rhombohedral GeSi3C (R-3m), Ge_Si[0] defect (site 1 of 3), 40-atom host supercell, chemical potentials taken from the elemental phases
functional: r2SCAN+SOC
defect formation enthalpy ΔH_f: 0.16 eV

cubic strontium metasilicate (Pm-3m), Ir_Si defect, site fraction 1/8
functional: mBEEF
net magnetic moment of the simulation cell (spin only): 0.998 Bohr magnetons

(100) tetragonal Ag8In surface (I4/mmm), 8.7 Å thick
functional: r2SCAN+D3(BJ)-ATM
surface energy γ: 1.24 J/m2

NiCl2 (P21/c)
functional: r2SCAN+rVV10
average volume per atom: 20.0 A^3/atom
lab value: NiCl2 (R-3m): volume = 20.31 Å³/atom (diffraction)

tetragonal copper(II) oxide (P42/mmc), Pd_Cu defect, Pd doping level: 12.5%
functional: HSE
DOS within ~0.4 eV of E_F: 0.354 states/eV per atom

tetragonal Mn2AlSi (P4/mmm), As_Si defect, site fraction 1/8
functional: r²SCAN
remark: doubtful: it includes the strain energy of another functional's geometry
substitutional energy: 1.34 eV

tetragonal HfCo2B2 (I4/mmm)
functional: HSE
computed electronic band gap: 0.00 eV

orthorhombic NbMo2ReTe8 (Pmm2), Bi_Te defect (site 4 of 4), site fraction 1/32
functional: optB88-vdW
remark: doubtful: it includes the strain energy of another functional's geometry
substitutional energy: 1.43 eV